Calculated properties

formula & space group & case & method & remark & result & observed \\
\hline
GeO$_{4}$Zn$_{2}$ & Pbam & - & HSE06 & - & calculated band-gap energy 3.5 eV & GeO4Zn2 (R-3): band gap 4.4 eV (powder, diffuse reflectance) \\
Co$_{2}$Ir & P$\bar{6}$m2 & - & LDA & not the ground state & calculated band-gap energy 0.0 eV & - \\
F$_{6}$GaV & R$\bar{3}$ & biaxial ε$_{∥}$ = +2.25%, (0001) plane & PBEsol & - & largest local spin magnetic moment μ$_{spin}$ 1.614 μ_B; strain-induced change in total energy 1.513 meV atom⁻¹; average in-plane stress (tensile positive) 0.858 GPa & - \\
NbO$_{8}$ScZr$_{2}$ & I$\bar{4}$ & - & r2SCANh & - & calculated direct band gap 4.897 eV & - \\
HfNi$_{4}$Zr & F$\bar{4}$3m & - & r2SCAN & - & ΔE$_{f}$ -0.4 eV atom⁻¹ & - \\
cubic FeO$_{3}$Sr & - & - & rSCAN & - & density of states within about 0.2 eV of the Fermi energy 0.171 states/eV per atom; degree of spin polarisation around E$_{F}$ 11.67 %; largest local spin magnetic moment μ$_{spin}$ 3.324 μ_B & ordered moment 2.7 μB (cubic perovskite, for Fe, 77 K, stoichiometric, helical order) \\
Cr3Si-type PtTi$_{3}$ & - & biaxial ε$_{∥}$ = -2%, (111) plane & MEAM (force field) & - & lowest Γ-point phonon frequency excluding acoustic modes (imaginary reported as negative) 105.8 cm⁻¹ & - \\
L1₂-ordered AgPt$_{3}$ & - & ε = +1.6% along [001], all other strain components zero & rVV10 & - & average Fermi velocity 3.876 10⁵ m/s; strain-induced change in total energy 3.006 meV atom⁻¹; uniaxial stress (tension positive) 3.562 GPa & - \\
RuV$_{5}$ & Cmmm & biaxial ε$_{∥}$ = -0.75%, (100) plane & r2SCAN & without LO-TO splitting & highest phonon wavenumber at q = 0 (without LO–TO splitting) 314 cm⁻¹ & - \\
tetragonal CaO$_{4}$W & - & ε = +3% along [001], all other strain components zero & r2SCAN & without LO-TO splitting & highest phonon wavenumber at q = 0 (without LO–TO splitting) 921 cm⁻¹ & unstrained CaO4W (scheelite, I41/a): highest zone-centre phonon 912 cm⁻¹ (single crystal, Raman, Ag mode) \\
LiO$_{4}$RbW & I$\bar{4}$ & uniaxial strain ∥ [001]: -1.2% & r2SCAN & - & lowest Γ-point phonon frequency excluding acoustic modes (imaginary reported as negative) 77.57 cm⁻¹ & - \\
PdY$_{3}$Zn$_{2}$ & P$\bar{3}$m1 & - & r2SCAN & - & ρλ product along [001] 17.73 10⁻¹⁶ Ω m² & - \\
Al$_{2}$VZr & I4/mmm & - & PBEsol & - & V/N 16 A^3/atom & - \\
NiRuSn$_{4}$ & R$\bar{3}$m & - & HSE06 & - & calculated band-gap energy 0.0 eV & - \\
Cl$_{3}$FPd & Cm & - & r2SCAN+SOC & - & ΔE$_{f}$ -0.6 eV atom⁻¹ & - \\
FePdCu2 & P4mm & -2% uniaxial strain along [100] & MGGAC & - & calculated band-gap energy 0.0 eV & - \\
IrPt & I4$_{1}$/amd & - & PBEsol & - & ρ(300 K) 7 micro-ohm cm & - \\
Al$_{4}$RhSi$_{2}$Sr & P4/mmm & - & HSE06 & - & calculated band-gap energy 0.0 eV & - \\
fluorite-type SnO2 & Fm-3m & - & r2SCAN & - & V/N 11 A^3/atom & SnO2 (P42/mnm): volume 11.92 Å³/atom (diffraction) \\
Al7P2As3Sb2 & R3m & - & PBEsol & - & calculated band-gap energy 0.2 eV & - \\
GeLi$_{2}$Se$_{3}$ & Imm2 & - & r2SCAN & - & lowest Γ-point phonon frequency excluding acoustic modes (imaginary reported as negative) 51.08 cm⁻¹ & - \\
PtSBr2 & P21/m & - & r2SCAN+rVV10 & - & ΔE$_{f}$ -0.4 eV atom⁻¹ & - \\
HgSe$_{2}$TeZn$_{2}$ & Imm2 & - & PET-OMat-S+D3(BJ) (machine-learned potential) & - & V/N 27 A^3/atom & - \\
IrIn6 & P4/mmm & +1.5% biaxial strain in the (110) plane & HSE06 & - & V/N 24 A^3/atom & - \\
GeMn$_{2}$Rh & P4/mmm & - & r2SCAN & - & V/N 14 A^3/atom & - \\
As$_{6}$B$_{7}$N & R3 & - & r2SCAN & - & hole effective mass (harmonic mean over directions) 0.340 m_e & - \\
CCdN$_{2}$ & R$\bar{3}$m & uniaxial strain ∥ [11$\bar{2}$0]: +1.5% & PET-OMat-S (machine-learned potential) & - & V/N 14 A^3/atom & unstrained CCdN2 (R-3m): volume 13.10 Å³/atom (diffraction) \\
YTlGeCl6 & P312 & on the lattice of YTlGeBr6 & PBEsol & without LO-TO splitting & highest phonon wavenumber at q = 0 (without LO–TO splitting) 240 cm⁻¹ & - \\
γ-MoC & P-6m2 & -1% biaxial strain in the (0001) plane & HSE03 & without LO-TO splitting & highest phonon wavenumber at q = 0 (without LO–TO splitting) 638 cm⁻¹ & - \\
AlInS$_{2}$ & Pnma & - & PBEsol & - & electron effective mass 0.24 m_e & - \\
C$_{5}$Si$_{4}$Zr & I$\bar{4}$ & - & LAK & - & electron effective mass 1.02 m_e & - \\
BaLiSb & P$\bar{6}$m2 & in the LiBaAs lattice & GW (G0W0@PBE) & - & calculated direct band gap 0.802 eV & - \\